DFT results

ordered Cd0.25Hg0.25Zn0.5Te (space group Pm), +2.4% biaxial strain parallel to (001) by hybrid DFT (HSE06) => theoretical direct gap E_g,dir 0.965 eV, hole effective mass m_h* harmonically averaged over directions 0.217 m_0, E_strain 8.163 meV atom⁻¹, average in-plane stress (tensile positive) 1.754 GPa
magnesium tin nitride (space group Cm) by hybrid DFT (HSE06) => theoretical direct gap E_g,dir 1.683 eV [measured: MgSnN2 (alloy, Fm-3m): band gap 2.3 eV]
C32H16B2Co2O8 (space group P-1), uniaxially strained by +3.6% along [100], zero transverse strain by hybrid DFT (HSE06) => theoretical direct gap E_g,dir 2.744 eV
titanium nickel tin (space group F-43m), lattice fixed to that of ZrNiSn by BLYP => theoretical direct gap E_g,dir 0.996 eV
InGa5Te3Se3 (space group Cm), -0.5% biaxial strain in the (001) plane by HSE06+D3(BJ) => theoretical direct gap E_g,dir 1.677 eV
ordered W0.25Mo0.75Se2 (space group P-6m2), -1% biaxial strain parallel to (0001) by HSE06+D3 => theoretical direct gap E_g,dir 1.957 eV, hole effective mass m_h* harmonically averaged over directions 1.006 m_0, E_strain 3.307 meV atom⁻¹, average in-plane stress (tensile positive) -2.527 GPa
C6H4ClN3 (space group P-1), at 0.5 GPa by B3PW91 => theoretical direct gap E_g,dir 4.128 eV
PbGeSi4N8 (space group Pm) by HSE06@PBE => theoretical direct gap E_g,dir 3.029 eV
beta-molybdenum disilicide, (10-10) biaxial strain, ε_∥ = +1.6%, ε_⊥ = 0 by hybrid DFT (HSE06) => theoretical direct gap E_g,dir 1.120 eV, E_strain 11.79 meV atom⁻¹, average in-plane stress (tensile positive) 8.858 GPa
β-cesium lead bromide, under uniaxial strain of -2% in the [001] direction by hybrid DFT (HSE06) => theoretical direct gap E_g,dir 2.524 eV, hole effective mass m_h* harmonically averaged over directions 0.210 m_0, E_strain 2.228 meV atom⁻¹, uniaxial stress (tension positive) -0.872 GPa [measured: unstrained CsPbBr3 (Pnma): hole mass 0.26 m_e (angle-resolved photoelectron spectroscopy)]
Ga2AlB2As5 (space group Cm), -0.5% biaxial strain parallel to (010) by DFT (r2SCAN) => theoretical direct gap E_g,dir 0.820 eV
hexaiodobenzene (C6I6), -2.25% biaxial strain parallel to (001) by DFT (LDA) => theoretical direct gap E_g,dir 1.095 eV
CH3F2NOS (space group P-1), +1% biaxial strain parallel to (100) by HSE06+D3 => theoretical direct gap E_g,dir 7.033 eV, E_strain -0.154 meV atom⁻¹, average in-plane stress (tensile positive) 0.160 GPa
RuAl2 (space group Fddd), +1% biaxial strain in the (001) plane by optB86b-vdW => theoretical direct gap E_g,dir 1.178 eV
In6AlAs7 (space group R3m) by evGW@r²SCAN => theoretical direct gap E_g,dir 0.659 eV
ordered Ca0.5Sr0.5ZrO3 (space group I-42m), at a pressure of 4 GPa by GW (G0W0 from HSE06) => theoretical direct gap E_g,dir 6.066 eV
Y3AlO6 (space group R3) by DFT (r2SCAN) => theoretical direct gap E_g,dir 5.307 eV
wurtzite cadmium selenide (space group P6_3mc), [11-20], [0001] shear strain component = +6.75% by hybrid DFT (HSE06) => theoretical direct gap E_g,dir 1.414 eV, hole effective mass m_h* harmonically averaged over directions 0.307 m_0, E_strain 5.769 meV atom⁻¹, shear component of the stress tensor 0.942 GPa [measured: unstrained CdSe (P63mc): band gap 1.8 eV (0 K), hole mass 0.6 m_e]
monoclinic silver carbonate, uniaxially strained by +2% along [001], zero transverse strain by evGW@r²SCAN => theoretical direct gap E_g,dir 3.692 eV
ordered InGaS0.5Te2.5 (space group Cm) by hybrid DFT (HSE06) => theoretical direct gap E_g,dir 0.721 eV
LiCd2GaS4 (space group I-4), +3% biaxial strain parallel to (001) by HSEsol => theoretical direct gap E_g,dir 2.644 eV
SrGe5Te6 (space group C2/m) by LAK => theoretical direct gap E_g,dir 0.687 eV
ordered CaMgSi0.75Ge0.25 (space group I4mm), (001) biaxial strain, ε_∥ = +1.5%, ε_⊥ = 0 by r²SCAN0 => theoretical direct gap E_g,dir 1.254 eV
O3-sodium cobalt oxide by PBE0 => theoretical direct gap E_g,dir 5.002 eV
GaBN2 (space group P3m1), +1% biaxial strain parallel to (0001) by QSGW => theoretical direct gap E_g,dir 5.574 eV
SrAu2SnSe4 (space group I222), at 4 GPa by hybrid DFT (HSE06) => theoretical direct gap E_g,dir 1.035 eV
ordered Cd2Ge0.5Si0.5O4 (space group P2/m), +1.6% biaxial strain parallel to (010) by hybrid DFT (HSE06) => theoretical direct gap E_g,dir 2.184 eV
Ca2Lu3ScO8 (space group Cm) by r²SCANh => theoretical direct gap E_g,dir 4.511 eV
ordered Cs1.5Rb0.25K0.25CuP (space group Cm) by hybrid DFT (HSE06) => theoretical direct gap E_g,dir 1.698 eV, hole effective mass m_h* harmonically averaged over directions 1.088 m_0
GaB2Sb3 (space group Imm2) by hybrid DFT (HSE06) => theoretical direct gap E_g,dir 1.009 eV
Ga6Al2Se5S3 (space group P3m1) by DFT (r2SCAN) => theoretical direct gap E_g,dir 1.965 eV
strontium gallate (space group Pnma), lattice fixed to that of CaGa2O4 by MN12-SX => theoretical direct gap E_g,dir 5.556 eV